Simulation summary

According to LAK, a film, in (0001) orientation, of SiO2 (~7 Å thick, outermost O replaced by S) has an ionization energy of 7.6 eV. At the PBEsol level, the (110) surface of ZnO [F-43m] (11.3 Å film) shows an ionization energy of 6.0 eV. Measurements on ZnO (P63mc) find an ionisation energy of 7.4 eV. At the r2SCAN+D3(BJ) level, B1 NaH(110) (11.9 Å thick film) shows an ionization energy of 4.3 eV. At the HSE06@PBE level, the (100) surface of rutile SnO2 [P42/mnm] (4.8 Å film) shows an ionization energy of 9.3 eV. When SnO2 (P42/mnm) is measured, the ionisation energy is 7.9 eV. At the r2SCAN+rVV10 level, a two-dimensional crystal of BiSbTe3 [R3m] (2-layer slab) (remark: doubtful) shows an ionization energy of 4.9 eV. At the WC level, the (100) surface of In4GaBi5 [I-4m2] (4.8 Å film) shows an ionization energy of 4.3 eV. According to TPSS, the (110) surface of zinc-blende AlP [F-43m] (7.8 Å film) has an ionization energy of 5.8 eV. According to rev-vdW-DF2, a two-dimensional crystal of orthorhombic GeS (2-layer slab) has an ionization energy of 5.1 eV. Measurements on GeS (orthorhombic (GeS-type, Pnma)) find an ionisation energy of 5.7 eV (photoemission). At the PBEsol level, In3P2Sb(11-20) [P3m1] (4.3 Å thick film) shows an ionization energy of 5.2 eV. According to PBEsol, a film, in (10-10) orientation, of ZnTe (~7 Å thick, outermost Te replaced by Se) has an ionization energy of 5.7 eV. According to PBE, ordered SrZr0.5Ti0.5O3(100) [I4/m] (8.4 Å thick film) has an ionization energy of 6.1 eV. At the HSEsol level, a two-dimensional crystal of ordered In0.75Ga0.25Se0.75S0.25 [Cm] (2-layer slab) (remark: doubtful) shows an ionization energy of 6.0 eV.